Relaxed structures from a DFT study of Ir on Mo's site in MoTe2 (P63/mmc)

They can include metastable forms and reference structures, such as a clean host or a free molecule. Learned potentials proposed many of the starting structures, and made any amorphous part.

A periodic cell (IrMo17Te36, charge -2, atomic moments summing to 0.9 μB), relaxed in r2SCAN+rVV10 with forces of up to 0.21 eV/Å left:
54
Lattice="10.6266 0 0 5.3133 9.2029 0 0 0 14.1809" pbc="T T T"
Te 5.315 0.988 1.561
Te 10.616 4.213 1.685
Te 5.324 7.083 1.697
Te 8.874 7.211 1.698
Te 12.375 7.206 1.733
Te 3.499 4.053 1.799
Te 7.131 4.056 1.813
Te 1.719 1.05 1.93
Te 8.934 1.046 1.929
Mo 3.771 1.936 3.541
Mo 6.862 1.918 3.54
Ir 10.644 2.375 3.542
Mo 5.306 5.112 3.541
Mo 8.928 5.243 3.543
Mo 12.317 5.183 3.543
Mo 7.069 8.005 3.541
Mo 14.215 8.01 3.541
Mo 10.598 8.296 3.541
Te 1.719 1.048 5.155
Te 8.932 1.045 5.153
Te 3.5 4.054 5.283
Te 7.133 4.054 5.267
Te 10.617 4.21 5.401
Te 5.325 7.081 5.385
Te 8.875 7.215 5.385
Te 12.376 7.21 5.351
Te 5.317 0.987 5.52
Te 3.534 2.038 8.833
Te 7.093 2.04 8.837
Te 10.629 2.045 8.834
Te 5.31 5.097 8.831
Te 8.848 5.108 8.834
Te 12.4 5.106 8.833
Te 7.079 8.175 8.834
Te 10.623 8.175 8.846
Te 14.171 8.176 8.833
Mo 1.771 1.02 10.633
Mo 5.318 1.031 10.634
Mo 8.869 1.019 10.632
Mo 3.544 4.084 10.633
Mo 7.085 4.09 10.634
Mo 10.628 4.096 10.633
Mo 5.312 7.144 10.633
Mo 8.848 7.146 10.633
Mo 12.407 7.148 10.631
Te 3.535 2.039 12.434
Te 7.095 2.04 12.431
Te 10.629 2.044 12.432
Te 5.31 5.1 12.437
Te 8.849 5.107 12.431
Te 12.401 5.108 12.431
Te 7.079 8.175 12.43
Te 10.627 8.172 12.417
Te 14.17 8.174 12.429

A periodic cell (IrMo37Te76, charge -1, atomic moments summing to 1.8 μB), relaxed in r2SCAN+rVV10:
114
Lattice="-12.3977 -9.2029 0 -14.1688 6.1353 0 -7.0844 0 -14.1809" pbc="T T T"
Te -10.649 -2.032 -12.465
Te -21.266 -1.904 -12.514
Te -12.428 0.99 -12.518
Te -21.249 4.064 -12.462
Te -17.665 4.074 -12.483
Te -17.708 -8.255 -12.358
Te -26.546 -5.117 -12.412
Te -22.975 -5.116 -12.375
Te -15.965 -5.115 -12.438
Te -19.535 -5.001 -12.388
Te -14.169 -2.051 -12.41
Te -28.33 -2.05 -12.436
Te -24.791 -2.031 -12.433
Te -17.719 -2.003 -12.437
Te -26.588 1.022 -12.436
Te -15.924 1.028 -12.433
Te -23.06 1.06 -12.418
Te -19.466 1.063 -12.416
Te -8.721 1.084 -12.23
Mo -15.91 -7.158 -10.635
Ir -19.242 -6.948 -10.635
Mo -28.355 -4.097 -10.635
Mo -24.792 -4.06 -10.635
Mo -14.191 -4.115 -10.635
Mo -17.703 -4.031 -10.635
Mo -21.271 -3.804 -10.636
Mo -8.861 -1.162 -10.636
Mo -26.567 -1.018 -10.634
Mo -23.021 -0.991 -10.635
Mo -19.508 -0.987 -10.636
Mo -15.948 -1.006 -10.636
Mo -12.381 -0.992 -10.635
Mo -14.131 2.007 -10.636
Mo -10.799 1.958 -10.636
Mo -24.855 2.085 -10.635
Mo -21.266 2.065 -10.636
Mo -17.663 2.089 -10.636
Mo -19.436 4.928 -10.636
Te -8.72 1.082 -9.043
Te -17.709 -8.255 -8.912
Te -22.975 -5.116 -8.897
Te -19.536 -5 -8.882
Te -14.17 -2.05 -8.86
Te -23.059 1.061 -8.853
Te -19.466 1.064 -8.857
Te -14.149 4.086 -8.859
Te -15.966 -5.115 -8.832
Te -12.419 -5.113 -8.832
Te -28.332 -2.05 -8.834
Te -24.79 -2.032 -8.836
Te -17.72 -2.003 -8.835
Te -10.649 -2.031 -8.806
Te -21.265 -1.905 -8.757
Te -15.924 1.028 -8.839
Te -12.427 0.99 -8.754
Te -21.249 4.064 -8.811
Te -17.665 4.074 -8.788
Te -10.619 2.044 -5.351
Te -19.478 -7.157 -5.345
Te -15.941 -7.159 -5.345
Te -12.398 -7.158 -5.342
Te -24.795 -4.092 -5.345
Te -21.254 -4.086 -5.345
Te -17.71 -4.089 -5.346
Te -14.171 -4.089 -5.34
Te -10.628 -4.092 -5.342
Te -23.03 -1.02 -5.339
Te -19.481 -1.019 -5.34
Te -15.94 -1.023 -5.342
Te -12.4 -1.027 -5.342
Te -8.854 -1.02 -5.349
Te -5.311 -1.023 -5.342
Te -21.258 2.039 -5.342
Te -17.713 2.045 -5.341
Te -14.171 2.049 -5.343
Te -15.936 5.113 -5.34
Mo -12.395 1.024 -3.552
Mo -14.168 -8.179 -3.545
Mo -23.022 -5.114 -3.549
Mo -19.479 -5.111 -3.549
Mo -15.942 -5.114 -3.545
Mo -12.398 -5.112 -3.544
Mo -8.86 -5.114 -3.539
Mo -24.797 -2.047 -3.543
Mo -21.256 -2.042 -3.545
Mo -17.711 -2.047 -3.544
Mo -14.171 -2.044 -3.542
Mo -10.624 -2.045 -3.548
Mo -7.086 -2.048 -3.549
Mo -19.483 1.024 -3.542
Mo -15.94 1.023 -3.545
Mo -8.852 1.022 -3.548
Mo -5.311 1.024 -3.543
Mo -17.708 4.091 -3.544
Mo -14.167 4.09 -3.542
Te -21.251 -4.09 -1.753
Te -12.394 -1.019 -1.752
Te -8.854 -1.023 -1.75
Te -5.316 -1.025 -1.751
Te -10.625 2.043 -1.753
Te -15.937 -7.158 -1.743
Te -12.397 -7.157 -1.745
Te -24.792 -4.094 -1.747
Te -17.71 -4.092 -1.744
Te -14.171 -4.089 -1.746
Te -10.63 -4.087 -1.743
Te -7.087 -4.09 -1.746
Te -23.029 -1.026 -1.742
Te -19.483 -1.023 -1.748
Te -15.944 -1.019 -1.746
Te -17.711 2.046 -1.746
Te -14.166 2.042 -1.747
Te -7.084 2.049 -1.749
Te -15.939 5.117 -1.744

A periodic cell (IrMo37Te76, charge -1, atomic moments summing to 1.8 μB), relaxed in r2SCAN+rVV10 with forces of up to 0.12 eV/Å left:
114
Lattice="-12.3977 -9.2029 0 -14.1688 6.1353 0 -7.0844 0 -14.1809" pbc="T T T"
Te -10.667 -2.038 -12.476
Te -21.266 -1.902 -12.514
Te -12.43 0.986 -12.519
Te -17.644 4.065 -12.494
Te -17.703 -8.254 -12.359
Te -26.538 -5.12 -12.414
Te -22.975 -5.115 -12.375
Te -15.965 -5.117 -12.438
Te -19.538 -5.006 -12.386
Te -28.326 -2.053 -12.435
Te -14.176 -2.055 -12.412
Te -24.788 -2.03 -12.433
Te -17.723 -2.008 -12.437
Te -26.589 1.02 -12.436
Te -15.921 1.022 -12.434
Te -23.058 1.067 -12.417
Te -19.466 1.068 -12.417
Te -21.253 4.087 -12.44
Te -8.731 1.09 -12.233
Mo -15.907 -7.16 -10.635
Ir -19.244 -6.958 -10.635
Mo -28.343 -4.101 -10.635
Mo -24.79 -4.058 -10.635
Mo -14.192 -4.116 -10.635
Mo -17.705 -4.037 -10.635
Mo -21.271 -3.802 -10.636
Mo -8.911 -1.15 -10.636
Mo -26.564 -1.019 -10.634
Mo -23.02 -0.986 -10.635
Mo -19.508 -0.984 -10.636
Mo -15.952 -1.011 -10.636
Mo -12.393 -0.995 -10.635
Mo -14.131 2.005 -10.636
Mo -10.805 1.958 -10.636
Mo -24.857 2.084 -10.635
Mo -21.262 2.073 -10.636
Mo -17.659 2.082 -10.636
Mo -19.385 4.937 -10.636
Te -8.731 1.088 -9.039
Te -17.703 -8.254 -8.911
Te -22.975 -5.115 -8.897
Te -19.539 -5.006 -8.884
Te -14.177 -2.054 -8.858
Te -23.056 1.069 -8.854
Te -19.465 1.068 -8.856
Te -14.141 4.083 -8.857
Te -15.966 -5.117 -8.832
Te -12.42 -5.115 -8.832
Te -28.328 -2.053 -8.835
Te -24.787 -2.031 -8.836
Te -17.724 -2.008 -8.836
Te -10.667 -2.038 -8.794
Te -21.265 -1.902 -8.757
Te -15.922 1.022 -8.838
Te -12.43 0.986 -8.753
Te -21.252 4.088 -8.833
Te -17.644 4.064 -8.777
Te -10.619 2.043 -5.351
Te -19.478 -7.157 -5.345
Te -15.941 -7.159 -5.344
Te -12.398 -7.158 -5.343
Te -24.795 -4.092 -5.345
Te -21.254 -4.086 -5.345
Te -17.71 -4.089 -5.345
Te -14.171 -4.089 -5.34
Te -10.628 -4.092 -5.342
Te -23.03 -1.02 -5.339
Te -19.481 -1.019 -5.34
Te -15.94 -1.022 -5.342
Te -12.4 -1.027 -5.342
Te -8.854 -1.019 -5.349
Te -5.311 -1.022 -5.341
Te -21.258 2.039 -5.342
Te -17.713 2.045 -5.341
Te -14.171 2.049 -5.342
Te -15.936 5.113 -5.34
Mo -12.395 1.024 -3.552
Mo -14.168 -8.179 -3.545
Mo -23.023 -5.114 -3.549
Mo -19.479 -5.111 -3.548
Mo -15.942 -5.114 -3.544
Mo -12.398 -5.112 -3.544
Mo -8.859 -5.114 -3.54
Mo -24.797 -2.047 -3.544
Mo -21.256 -2.042 -3.545
Mo -17.711 -2.047 -3.544
Mo -14.171 -2.044 -3.542
Mo -10.624 -2.045 -3.548
Mo -7.086 -2.048 -3.549
Mo -19.483 1.024 -3.542
Mo -15.94 1.023 -3.545
Mo -8.852 1.022 -3.547
Mo -5.311 1.024 -3.543
Mo -17.708 4.091 -3.544
Mo -14.167 4.09 -3.542
Te -21.251 -4.09 -1.753
Te -12.394 -1.019 -1.752
Te -8.854 -1.023 -1.75
Te -5.316 -1.025 -1.751
Te -10.625 2.043 -1.753
Te -15.936 -7.158 -1.743
Te -12.397 -7.157 -1.745
Te -24.792 -4.093 -1.748
Te -17.71 -4.092 -1.744
Te -14.171 -4.089 -1.746
Te -10.63 -4.087 -1.743
Te -7.086 -4.09 -1.746
Te -23.029 -1.026 -1.742
Te -19.483 -1.023 -1.748
Te -15.944 -1.019 -1.746
Te -17.711 2.046 -1.746
Te -14.166 2.042 -1.747
Te -7.085 2.049 -1.749
Te -15.939 5.118 -1.744

A periodic cell (IrMo37Te76, charge +3), relaxed in r2SCAN+rVV10:
114
Lattice="-12.3977 -9.2029 0 -14.1688 6.1353 0 -7.0844 0 -14.1809" pbc="T T T"
Te -17.716 -8.18 -12.373
Te -26.578 -5.106 -12.422
Te -23.044 -5.102 -12.439
Te -19.479 -5.113 -12.382
Te -15.921 -5.103 -12.443
Te -28.335 -2.043 -12.439
Te -24.809 -2.039 -12.424
Te -21.255 -2.037 -12.437
Te -17.704 -2.041 -12.44
Te -14.158 -2.041 -12.422
Te -10.632 -2.048 -12.438
Te -26.558 1.034 -12.426
Te -23.023 1.013 -12.427
Te -19.484 1.012 -12.42
Te -15.939 1.023 -12.416
Te -12.403 1.023 -12.439
Te -8.847 1.026 -12.372
Te -21.255 4.071 -12.442
Te -17.707 4.082 -12.438
Ir -19.48 -7.146 -10.623
Mo -15.914 -7.134 -10.622
Mo -28.358 -4.081 -10.624
Mo -24.798 -4.086 -10.624
Mo -21.281 -4.079 -10.624
Mo -17.678 -4.08 -10.622
Mo -14.165 -4.089 -10.623
Mo -8.852 -1.06 -10.622
Mo -26.581 -1.01 -10.624
Mo -23.024 -1.034 -10.625
Mo -19.478 -1.044 -10.624
Mo -15.939 -1.034 -10.623
Mo -12.381 -1.011 -10.622
Mo -21.256 2.045 -10.624
Mo -14.154 2.049 -10.624
Mo -24.781 2.054 -10.624
Mo -17.718 2.053 -10.623
Mo -10.652 2.067 -10.622
Mo -19.487 5.073 -10.622
Te -17.715 -8.181 -8.87
Te -19.481 -5.111 -8.864
Te -8.844 1.027 -8.871
Te -23.043 -5.1 -8.809
Te -15.921 -5.103 -8.802
Te -12.388 -5.103 -8.821
Te -28.334 -2.043 -8.809
Te -24.808 -2.039 -8.826
Te -21.256 -2.037 -8.812
Te -17.705 -2.039 -8.808
Te -14.159 -2.04 -8.823
Te -10.632 -2.049 -8.807
Te -23.022 1.012 -8.823
Te -19.483 1.011 -8.828
Te -15.938 1.024 -8.831
Te -12.402 1.023 -8.807
Te -21.254 4.07 -8.805
Te -17.705 4.082 -8.809
Te -14.179 4.097 -8.828
Te -19.481 -7.158 -5.331
Te -15.942 -7.159 -5.337
Te -12.398 -7.158 -5.341
Te -24.797 -4.09 -5.335
Te -21.25 -4.089 -5.335
Te -17.713 -4.091 -5.336
Te -14.169 -4.088 -5.335
Te -10.624 -4.09 -5.336
Te -23.025 -1.022 -5.336
Te -19.482 -1.02 -5.336
Te -15.939 -1.022 -5.337
Te -12.396 -1.023 -5.334
Te -8.855 -1.018 -5.334
Te -5.311 -1.019 -5.335
Te -21.255 2.044 -5.333
Te -17.711 2.046 -5.335
Te -14.168 2.047 -5.336
Te -10.622 2.042 -5.336
Te -15.94 5.111 -5.334
Mo -14.168 -8.178 -3.544
Mo -23.024 -5.113 -3.543
Mo -19.482 -5.114 -3.537
Mo -15.94 -5.113 -3.541
Mo -12.397 -5.113 -3.545
Mo -8.857 -5.114 -3.538
Mo -24.797 -2.044 -3.543
Mo -21.254 -2.044 -3.541
Mo -17.711 -2.044 -3.542
Mo -14.17 -2.043 -3.54
Mo -10.626 -2.045 -3.54
Mo -7.084 -2.044 -3.542
Mo -19.482 1.024 -3.54
Mo -15.94 1.022 -3.541
Mo -12.397 1.024 -3.541
Mo -8.853 1.024 -3.535
Mo -5.314 1.024 -3.536
Mo -17.711 4.092 -3.539
Mo -14.169 4.091 -3.538
Te -15.937 -7.157 -1.745
Te -12.397 -7.157 -1.749
Te -24.793 -4.089 -1.745
Te -21.254 -4.089 -1.747
Te -17.709 -4.089 -1.746
Te -14.165 -4.09 -1.747
Te -10.628 -4.091 -1.744
Te -7.083 -4.09 -1.746
Te -23.027 -1.026 -1.743
Te -19.481 -1.021 -1.746
Te -15.941 -1.022 -1.745
Te -12.396 -1.022 -1.746
Te -8.854 -1.023 -1.744
Te -5.313 -1.023 -1.744
Te -17.709 2.046 -1.745
Te -14.168 2.045 -1.745
Te -10.627 2.046 -1.744
Te -7.083 2.046 -1.739
Te -15.94 5.117 -1.744

A periodic cell (IrMo37Te76, charge -2, atomic moments summing to 0.9 μB), relaxed in r2SCAN+rVV10 with forces of up to 0.19 eV/Å left:
114
Lattice="-12.3977 -9.2029 0 -14.1688 6.1353 0 -7.0844 0 -14.1809" pbc="T T T"
Te -10.667 -2.064 -12.472
Te -21.272 -1.954 -12.522
Te -12.443 0.944 -12.531
Te -17.657 4.023 -12.488
Te -17.697 -8.295 -12.361
Te -26.549 -5.173 -12.402
Te -22.983 -5.158 -12.371
Te -15.971 -5.159 -12.439
Te -19.541 -5.046 -12.376
Te -28.327 -2.094 -12.435
Te -24.787 -2.079 -12.433
Te -17.736 -2.05 -12.44
Te -14.185 -2.092 -12.404
Te -26.592 0.983 -12.433
Te -23.066 1.025 -12.416
Te -19.485 1.026 -12.412
Te -15.941 0.974 -12.441
Te -21.264 4.056 -12.446
Te -8.748 1.082 -12.208
Mo -15.895 -7.199 -10.634
Ir -19.214 -7.005 -10.632
Mo -14.202 -4.162 -10.635
Mo -28.359 -4.139 -10.636
Mo -24.786 -4.109 -10.635
Mo -17.694 -4.064 -10.633
Mo -21.294 -3.84 -10.634
Mo -8.902 -1.176 -10.635
Mo -26.567 -1.062 -10.636
Mo -23.013 -1.026 -10.637
Mo -19.525 -1.036 -10.637
Mo -15.975 -1.045 -10.636
Mo -12.401 -1.014 -10.636
Mo -14.15 1.928 -10.637
Mo -10.847 1.921 -10.634
Mo -21.275 2.044 -10.636
Mo -17.671 2.039 -10.637
Mo -24.86 2.055 -10.636
Mo -19.407 4.894 -10.635
Te -8.749 1.08 -9.059
Te -17.696 -8.297 -8.906
Te -22.983 -5.157 -8.897
Te -19.544 -5.045 -8.888
Te -14.186 -2.091 -8.867
Te -23.066 1.026 -8.857
Te -19.483 1.024 -8.861
Te -14.152 4.03 -8.87
Te -15.97 -5.159 -8.828
Te -12.422 -5.155 -8.838
Te -28.326 -2.094 -8.837
Te -24.788 -2.077 -8.838
Te -10.667 -2.065 -8.799
Te -21.271 -1.95 -8.75
Te -17.738 -2.048 -8.833
Te -15.941 0.975 -8.834
Te -17.658 4.021 -8.783
Te -21.264 4.055 -8.824
Te -12.445 0.944 -8.74
Te -24.797 -4.09 -5.35
Te -8.856 -1.018 -5.353
Te -10.621 2.044 -5.356
Te -19.479 -7.157 -5.348
Te -15.941 -7.157 -5.344
Te -12.398 -7.156 -5.342
Te -21.254 -4.085 -5.349
Te -17.71 -4.088 -5.348
Te -14.172 -4.087 -5.34
Te -10.629 -4.091 -5.343
Te -23.031 -1.019 -5.341
Te -19.48 -1.018 -5.341
Te -15.94 -1.023 -5.343
Te -12.4 -1.028 -5.344
Te -5.311 -1.02 -5.345
Te -21.257 2.04 -5.343
Te -17.713 2.046 -5.342
Te -14.172 2.05 -5.344
Te -15.936 5.114 -5.342
Mo -23.025 -5.114 -3.551
Mo -19.478 -5.109 -3.55
Mo -7.087 -2.046 -3.551
Mo -12.395 1.024 -3.554
Mo -14.169 -8.179 -3.544
Mo -15.944 -5.113 -3.543
Mo -12.398 -5.111 -3.541
Mo -8.86 -5.113 -3.54
Mo -24.797 -2.047 -3.544
Mo -21.256 -2.042 -3.546
Mo -17.712 -2.048 -3.543
Mo -14.171 -2.043 -3.54
Mo -10.624 -2.045 -3.548
Mo -19.483 1.025 -3.542
Mo -15.941 1.023 -3.545
Mo -8.853 1.022 -3.549
Mo -5.312 1.025 -3.542
Mo -17.709 4.093 -3.544
Mo -14.167 4.093 -3.541
Te -21.252 -4.091 -1.753
Te -12.394 -1.016 -1.751
Te -10.626 2.044 -1.754
Te -15.938 -7.156 -1.739
Te -12.398 -7.156 -1.742
Te -24.792 -4.092 -1.747
Te -17.713 -4.091 -1.739
Te -14.172 -4.088 -1.742
Te -10.63 -4.085 -1.741
Te -7.086 -4.087 -1.744
Te -23.029 -1.024 -1.742
Te -19.484 -1.022 -1.746
Te -15.945 -1.018 -1.745
Te -8.853 -1.021 -1.749
Te -5.317 -1.024 -1.749
Te -17.711 2.049 -1.745
Te -14.167 2.043 -1.747
Te -7.086 2.05 -1.748
Te -15.94 5.118 -1.74

A periodic cell (IrMo37Te76, atomic moments summing to 0.9 μB), relaxed in r2SCAN+rVV10 with forces of up to 0.11 eV/Å left:
114
Lattice="-12.3977 -9.2029 0 -14.1688 6.1353 0 -7.0844 0 -14.1809" pbc="T T T"
Te -19.485 -4.964 -12.504
Te -28.325 -2.07 -12.476
Te -10.639 -2.056 -12.461
Te -12.398 1.002 -12.479
Te -21.257 4.041 -12.467
Te -17.699 4.085 -12.466
Te -26.563 -5.12 -12.41
Te -23.015 -5.116 -12.43
Te -15.952 -5.121 -12.424
Te -24.805 -2.047 -12.44
Te -21.263 -2.002 -12.431
Te -17.696 -2.008 -12.433
Te -14.152 -2.048 -12.422
Te -26.586 1.005 -12.429
Te -23.048 1.027 -12.423
Te -19.469 1.039 -12.426
Te -15.924 1.026 -12.436
Te -17.809 -8.163 -12.271
Te -8.759 1.042 -12.269
Mo -15.838 -7.181 -10.636
Ir -19.482 -6.786 -10.636
Mo -28.362 -4.079 -10.636
Mo -24.78 -4.077 -10.637
Mo -21.231 -4.056 -10.637
Mo -17.741 -4.058 -10.636
Mo -14.177 -4.095 -10.634
Mo -8.843 -1.183 -10.635
Mo -26.588 -1.053 -10.635
Mo -23.044 -1.021 -10.636
Mo -19.474 -1.002 -10.636
Mo -15.923 -1.013 -10.635
Mo -12.37 -1.004 -10.635
Mo -21.255 2.042 -10.636
Mo -14.14 2.008 -10.636
Mo -10.724 2.033 -10.637
Mo -24.835 2.051 -10.634
Mo -17.675 2.064 -10.635
Mo -19.495 4.951 -10.636
Te -17.807 -8.163 -9.002
Te -8.759 1.041 -9.003
Te -14.164 4.084 -8.865
Te -23.016 -5.116 -8.845
Te -15.953 -5.122 -8.846
Te -12.416 -5.131 -8.84
Te -19.486 -4.964 -8.768
Te -28.326 -2.072 -8.796
Te -10.638 -2.056 -8.808
Te -24.805 -2.048 -8.834
Te -21.261 -2.004 -8.841
Te -17.696 -2.009 -8.839
Te -14.153 -2.047 -8.847
Te -23.046 1.025 -8.848
Te -19.468 1.036 -8.845
Te -15.922 1.026 -8.835
Te -12.397 1.004 -8.794
Te -21.256 4.039 -8.804
Te -17.699 4.086 -8.806
Te -19.479 -7.157 -5.34
Te -15.944 -7.159 -5.345
Te -12.398 -7.157 -5.344
Te -24.798 -4.093 -5.342
Te -21.257 -4.086 -5.338
Te -17.708 -4.088 -5.339
Te -14.17 -4.089 -5.343
Te -10.625 -4.092 -5.344
Te -23.025 -1.023 -5.341
Te -19.482 -1.022 -5.34
Te -15.94 -1.021 -5.342
Te -12.397 -1.024 -5.344
Te -8.853 -1.017 -5.346
Te -5.311 -1.017 -5.341
Te -21.255 2.04 -5.342
Te -17.711 2.045 -5.341
Te -14.169 2.049 -5.341
Te -10.619 2.044 -5.347
Te -15.938 5.11 -5.339
Mo -14.17 -8.179 -3.549
Mo -23.027 -5.114 -3.545
Mo -19.482 -5.112 -3.545
Mo -15.94 -5.115 -3.545
Mo -12.398 -5.111 -3.546
Mo -8.857 -5.116 -3.543
Mo -24.797 -2.046 -3.547
Mo -21.256 -2.042 -3.54
Mo -17.711 -2.044 -3.542
Mo -14.17 -2.043 -3.546
Mo -10.625 -2.044 -3.55
Mo -7.085 -2.046 -3.549
Mo -19.482 1.023 -3.544
Mo -15.94 1.023 -3.545
Mo -12.395 1.022 -3.55
Mo -8.853 1.025 -3.543
Mo -5.313 1.025 -3.539
Mo -17.711 4.091 -3.544
Mo -14.169 4.091 -3.539
Te -12.398 -7.157 -1.751
Te -14.169 -4.088 -1.75
Te -10.624 -4.087 -1.751
Te -12.395 -1.022 -1.752
Te -8.853 -1.023 -1.75
Te -15.934 -7.159 -1.743
Te -24.795 -4.087 -1.744
Te -21.253 -4.092 -1.749
Te -17.709 -4.092 -1.746
Te -7.084 -4.091 -1.748
Te -23.031 -1.025 -1.742
Te -19.481 -1.021 -1.746
Te -15.939 -1.021 -1.746
Te -5.315 -1.025 -1.749
Te -17.71 2.045 -1.747
Te -14.166 2.041 -1.748
Te -10.627 2.043 -1.749
Te -7.083 2.048 -1.744
Te -15.941 5.118 -1.745

A periodic cell (IrMo37Te76, charge -1, atomic moments summing to 1.8 μB), relaxed in r2SCAN+rVV10 with forces of up to 0.11 eV/Å left:
114
Lattice="-12.3977 -9.2029 0 -14.1688 6.1353 0 -7.0844 0 -14.1809" pbc="T T T"
Te -28.309 -2.076 -12.513
Te -10.711 -2.09 -12.481
Te -17.712 -1.901 -12.518
Te -17.683 4.111 -12.48
Te -26.555 -5.097 -12.412
Te -23.01 -5.103 -12.437
Te -16.004 -5.111 -12.381
Te -19.44 -4.997 -12.39
Te -24.792 -2.029 -12.426
Te -21.25 -1.991 -12.432
Te -14.2 -2.034 -12.419
Te -26.615 1.002 -12.432
Te -23.054 1.046 -12.428
Te -12.398 1.023 -12.448
Te -8.872 0.961 -12.361
Te -19.481 1.084 -12.415
Te -15.923 1.066 -12.434
Te -21.275 4.096 -12.433
Te -17.844 -8.106 -12.232
Mo -15.773 -7.232 -10.636
Ir -19.731 -6.945 -10.637
Mo -28.354 -4.058 -10.635
Mo -24.768 -4.074 -10.635
Mo -14.184 -4.081 -10.635
Mo -21.269 -4.028 -10.635
Mo -17.703 -3.803 -10.636
Mo -8.971 -1.186 -10.635
Mo -26.602 -1.052 -10.635
Mo -23.025 -0.992 -10.635
Mo -19.453 -0.97 -10.636
Mo -15.973 -0.973 -10.635
Mo -12.408 -1.012 -10.635
Mo -24.859 2.037 -10.635
Mo -14.144 2.045 -10.635
Mo -21.278 2.074 -10.636
Mo -17.674 2.108 -10.634
Mo -10.669 2.051 -10.634
Mo -19.433 4.994 -10.636
Te -17.845 -8.104 -9.042
Te -16.003 -5.111 -8.891
Te -19.44 -4.998 -8.881
Te -14.199 -2.033 -8.852
Te -8.87 0.96 -8.911
Te -19.481 1.083 -8.856
Te -14.158 4.106 -8.859
Te -23.01 -5.102 -8.833
Te -12.447 -5.133 -8.838
Te -28.31 -2.075 -8.758
Te -10.71 -2.091 -8.79
Te -24.792 -2.029 -8.846
Te -21.248 -1.991 -8.84
Te -17.713 -1.903 -8.754
Te -23.052 1.046 -8.843
Te -12.397 1.022 -8.821
Te -15.923 1.066 -8.835
Te -21.273 4.096 -8.837
Te -17.685 4.111 -8.789
Te -19.479 -7.157 -5.347
Te -15.944 -7.159 -5.347
Te -12.397 -7.156 -5.34
Te -24.796 -4.09 -5.34
Te -21.253 -4.086 -5.344
Te -17.707 -4.087 -5.343
Te -14.17 -4.089 -5.343
Te -10.627 -4.093 -5.338
Te -23.026 -1.023 -5.339
Te -19.485 -1.02 -5.34
Te -15.936 -1.019 -5.339
Te -12.398 -1.025 -5.34
Te -8.856 -1.023 -5.344
Te -5.312 -1.018 -5.345
Te -21.256 2.04 -5.343
Te -17.711 2.044 -5.341
Te -14.167 2.049 -5.34
Te -10.623 2.044 -5.347
Te -15.937 5.108 -5.337
Mo -14.17 -8.18 -3.546
Mo -23.023 -5.113 -3.547
Mo -19.479 -5.112 -3.549
Mo -15.937 -5.113 -3.545
Mo -12.4 -5.11 -3.542
Mo -8.856 -5.115 -3.54
Mo -24.796 -2.045 -3.544
Mo -21.256 -2.044 -3.541
Mo -17.709 -2.042 -3.546
Mo -14.169 -2.046 -3.543
Mo -10.626 -2.044 -3.544
Mo -7.083 -2.048 -3.55
Mo -19.484 1.024 -3.544
Mo -15.937 1.025 -3.543
Mo -12.396 1.024 -3.547
Mo -8.851 1.026 -3.548
Mo -5.314 1.025 -3.544
Mo -17.712 4.091 -3.545
Mo -14.166 4.091 -3.539
Te -21.25 -4.095 -1.752
Te -8.85 -1.021 -1.753
Te -5.315 -1.023 -1.75
Te -10.624 2.043 -1.751
Te -15.938 -7.158 -1.746
Te -12.399 -7.158 -1.747
Te -24.792 -4.088 -1.743
Te -17.709 -4.091 -1.75
Te -14.168 -4.091 -1.743
Te -10.626 -4.088 -1.745
Te -7.086 -4.09 -1.745
Te -23.03 -1.026 -1.74
Te -19.48 -1.022 -1.748
Te -15.94 -1.022 -1.746
Te -12.398 -1.02 -1.749
Te -17.712 2.045 -1.748
Te -14.166 2.043 -1.744
Te -7.082 2.048 -1.748
Te -15.942 5.113 -1.746
